When Ru5Nb4Ti (P4/mmm, #123) is calculated with DFT-LDA, the cell volume per atom is 15.0 Å^3/atom.
When MoW (Cmmm, #65) (-2.4% (001) biaxial strain) is calculated with WC, the cell volume per atom is 15.3 Å^3/atom.
When GaN (P63mc) at ambient pressure is measured, the volume is 11.52 Å³/atom (diffraction). We ran GGA-PBEsol on wurtzite GaN (P63mc, #186) (pressure: 12 GPa) and found that its cell volume per atom is 10.7 Å^3/atom.
When Au2Na3 (P4/mmm, #123) (pressure: 2 GPa) is calculated with MACE-MPA-0 (machine-learned potential), the cell volume per atom is 22.1 Å^3/atom.
In experiments on AuMg (Pm-3m), the volume is 17.48 Å³/atom (diffraction). We ran PW91 on CsCl-type AuMg and found that its cell volume per atom is 18.1 Å^3/atom.
When WSSe (P-3m1) (-2.4% biaxial strain in the (0001) plane) is calculated with GFN1-xTB (tight binding), the cell volume per atom is 17.2 Å^3/atom.
In experiments on Ba (Im-3m), the volume is 62.50 Å³/atom (5 K, diffraction). We ran GGA-PBE on Ba (P63/mmc, #194) and found that its cell volume per atom is 66.4 Å^3/atom.
When SnTiBa2O6 (P4/mmm, #123) is calculated with GGA-PBEsol, the cell volume per atom is 13.4 Å^3/atom.
When PtTiHfSe6 (P3m1, #156) is calculated with PBE+D3(BJ), the cell volume per atom is 21.9 Å^3/atom.
When Al2ScYN4 (Pmm2, #25) is calculated with GGA-PBEsol, the cell volume per atom is 10.7 Å^3/atom.
When W4S7Se (P3m1) (+0.5% biaxial strain in the (0001) plane) is calculated with GFN1-xTB (tight binding), the cell volume per atom is 17.4 Å^3/atom.
We ran GGA-PBE on Ta2NbTi2C5 (R3m, #160) (+1% (10-10) biaxial strain) and found that its cell volume per atom is 11.0 Å^3/atom.
When Mo2WSi6 (C222, #21) (+0.75% (010) biaxial strain) is calculated with GGA-PBE, the cell volume per atom is 13.8 Å^3/atom.
When Ga3In2As5 (R3m, #160) is calculated with GGA-PBEsol, the cell volume per atom is 24.9 Å^3/atom.
In experiments on Mn (I-43m) at ambient pressure, the volume is 12.21 Å³/atom (298 K, diffraction). We ran PET-OMAD-S (machine-learned potential) on Mn (Fm-3m, #225) (pressure: 2 GPa) and found that its cell volume per atom is 10.3 Å^3/atom.
When TlCsCl3 (Fm-3m, #225) is calculated with SevenNet-l3i5 (machine-learned potential), the cell volume per atom is 36.6 Å^3/atom.